{"formula": "cobalt indium germanide (Co₂InGe₂)", "sg": "P3̄m1, no. 164", "xc": "HSE06", "ΔHf [eV atom⁻¹]": 0.18}
{"formula": "Ni2In", "sg": "Fd-3m", "xc": "r2SCAN", "ΔHf [eV atom⁻¹]": -0.01}
{"formula": "Ag₂HgSnSe₂Te₂", "sg": "Fmm2, no. 42", "xc": "HSE06", "ΔHf [eV atom⁻¹]": -0.28}
{"formula": "barium zinc sulfide (Ba₂Zn₃S₅)", "sg": "Cmmm, no. 65", "xc": "MACE-MPA-0 (machine-learned potential)", "ΔHf [eV atom⁻¹]": -1.06}
{"formula": "Pd7Tl", "sg": "I4/mmm", "xc": "PBEsol", "ΔHf [eV atom⁻¹]": -0.10}
{"formula": "Ti₂N₂Se", "sg": "P3̄m1, no. 164", "xc": "RPA@r2SCAN", "ΔHf [eV atom⁻¹]": -1.31}
{"formula": "ScNaSe2", "sg": "R3m", "xc": "HSE06", "ΔHf [eV atom⁻¹]": -1.71}
{"formula": "TaW₅ intermetallic", "sg": "P3̄m1, no. 164", "xc": "PBEsol", "ΔHf [eV atom⁻¹]": -0.07}
{"formula": "Ba2Sb", "sg": "I4/mmm", "xc": "r2SCAN", "ΔHf [eV atom⁻¹]": -1.09}
{"formula": "Mg6In2C", "sg": "P4/mmm", "xc": "PBEsol", "ΔHf [eV atom⁻¹]": 0.00}
{"formula": "MgRhZn intermetallic", "sg": "I4mm, no. 107", "xc": "SCAN+rVV10", "ΔHf [eV atom⁻¹]": -0.47}
{"formula": "hafnium indium sulfide (HfInS)", "sg": "P4/nmm, no. 129", "xc": "r2SCAN-L", "remark": "doubtful: it includes the strain energy of another functional's geometry", "ΔHf [eV atom⁻¹]": -0.77}
{"formula": "cubic YOH", "sg": "F4̄3m, no. 216", "xc": "PBEsol", "ΔHf [eV atom⁻¹]": -2.39}
{"formula": "zirconium mononitride", "sg": "P6̄2m, no. 189", "xc": "RPA@PBEsol", "remark": "doubtful: it includes the strain energy of another functional's geometry", "ΔHf [eV atom⁻¹]": -1.48, "measured": "ZrN (Fm-3m): formation enthalpy = -365.3 kJ/mol (298 K, NIST-JANAF thermochemical tables)"}
{"formula": "Ti₃NbZn₂ intermetallic", "sg": "P4/mmm, no. 123", "xc": "BEEF-vdW", "ΔHf [eV atom⁻¹]": -0.11}
{"formula": "MgAgCuIn intermetallic", "sg": "F4̄3m, no. 216", "xc": "HSE06", "remark": "doubtful: it includes the strain energy of another functional's geometry", "ΔHf [eV atom⁻¹]": -0.14}